DFT results

Crystal	Space group	Case	Functional	Calculated band gap [eV]	observed
Na2CuSiS2Se2	No. 42	-	HSE06 hybrid DFT	0.00	-
ZrTiTe4	P2/m	+1.8% shear strain between [010] and [100]	rev-vdW-DF2	0.00	-
Na2SrPbCl6	R3	+1.12% shear strain between [11-20] and [1-100]	r2SCAN meta-GGA	4.79	-
YScAl2N4	No. 10	+2.4% biaxial strain parallel to (001)	WC	0.56	-
Hg3Sn2Se2Te3	No. 160	-	HSE06 hybrid DFT	0.00	-
CoSn2	No. 140	ε_[110] = -3%, uniaxial	PBEsol+DMFT	0.00	-
Mg2ZrGeN4	No. 31	-	DFT (PBEsol)	2.85	-
Mg2La2Pd	No. 139	+3% biaxial strain parallel to (001)	HSEsol	0.00	-
TaRu3Al2	P4/mmm	-	HISS	0.00	-
HfFe4Pd	F-43m	-	r2SCAN+SOC	0.00	-
Li2CaMgBr4Cl2	P1	+2% uniaxial strain along [010], other dimensions held	M11	10.55	-
Na3PS4	No. 31	lattice parameters set to Ag3PS4 values	r2SCAN+D3(BJ)	2.83	unstrained Na3PS4 (P-421c): band gap 4.05 eV (powder, UV-vis diffuse reflectance)
wurtzite InP	No. 186	-0.8% biaxial strain parallel to (11-20)	DFT-LDA	0.46	InP (P63mc): band gap 1.42 eV (nanostructure, 300 K, photoluminescence)
Cd2YAsO6	No. 146	-	DFT (PBEsol)	1.89	-
Rb3Na3As2	No. 166	-	HSE06 hybrid DFT	0.60	-
LaScNb2O8	No. 82	-	HSE06 hybrid DFT	5.17	-